A7 P (R-3m), -3% biaxial strain in the (0001) plane / r2SCAN+rVV10 / volume: 15 Å3/atom; vs lab value: unstrained P (Cmce): volume 19.03 Å³/atom (293 K, diffraction)
Li1 Na1 Ra1 S4 Sn1 (I-4) / PET-MAD-S 1.6 (machine-learned potential) (remark: without LO-TO splitting) / highest phonon wavenumber at q = 0 (without LO–TO splitting): 334 1/cm
C17H22B10 (P-1) / r2SCAN+D3(BJ) / volume: 9 Å3/atom; vs lab value: volume 9.63 Å³/atom (293 K, diffraction)
Pb3 S5 Zn2 (I-4m2) / MS-PBEl / ΔEf: -0.4 eV/atom
Fe1 In5 Y3 (P-62m) / DFT-r2SCAN (remark: not the ground state; doubtful: the run may have ended in a false, metastable or unconverged electronic or spin state) / lowest zone-centre optic mode frequency (negative when imaginary): -257.0 1/cm
F2 Pd1 (Fm-3m) / vdW-DF2 / volume: 14 Å3/atom; vs lab value: F2 Pd1 (P42/mnm): volume 13.87 Å³/atom (diffraction)
In6N2P3Sb (Pm) / PET-OMat-S (machine-learned potential) / volume: 24 Å3/atom
Rb4NaI5 (Immm) / DFT-PBEsol / directionally averaged hole effective mass (harmonic mean): 1.190 m0 / Voigt–Reuss–Hill shear modulus: 5.58 GPa / VRH-averaged elastic modulus E: 14.43 GPa / Hill-averaged Poisson ratio: 0.293 / polycrystalline longitudinal sound velocity: 2.285 km s⁻¹
Au2 Mg4 Pd1 (R-3m) / r2SCAN+SOC / electronic density of states near the Fermi level (within about 0.2 eV): 0.312 states/eV per atom
Br1 In1 (Cmcm) / HSEsol / theoretical energy band gap: 1.0 eV; vs lab value: band gap 2.13 eV (an indirect exciton gap, at 2 K, by wavelength-modulated absorption, on a single crystal)
Re2 S7 Te1 Ti2 (Pm) / rVV10 / electronic density of states near the Fermi level (within about 0.4 eV): 0.333 states/eV per atom / Voigt–Reuss–Hill shear modulus: 27.92 GPa / VRH-averaged elastic modulus E: 70.54 GPa / Hill-averaged Poisson ratio: 0.263
Hg5 S2 Te4 Zn1 (P3m1), uniaxially strained by +2% along [1-100], zero transverse strain / PET-OMat-S (machine-learned potential) / total energy per atom referenced to zero strain: 2.444 meV/atom / uniaxial tensile stress (negative in compression): 1.165 GPa
Pt2 S4 Se2 Sn1 (P3m1) / DFT-HSE06 / theoretical energy band gap: 1.1 eV
MoPt (Pmma), -1.5% biaxial strain in the (001) plane / DFT-r2SCAN / largest Pt–ligand distance in the first coordination shell: 2.848 Å / out-of-plane strain ε⊥ for the (001) orientation: 1.086 %
Al3 Ga1 N4 (Imm2) / SevenNet-l3i5 (machine-learned potential) / volume: 10 Å3/atom
N4 Ta1 Zr4 (I4/m), +3% (001) biaxial strain / DFT-r2SCAN / electronic density of states near the Fermi level (within about 0.2 eV): 0.346 states/eV per atom / total energy per atom referenced to zero strain: 38.19 meV/atom / ⟨σ∥⟩ (tension positive): 14.70 GPa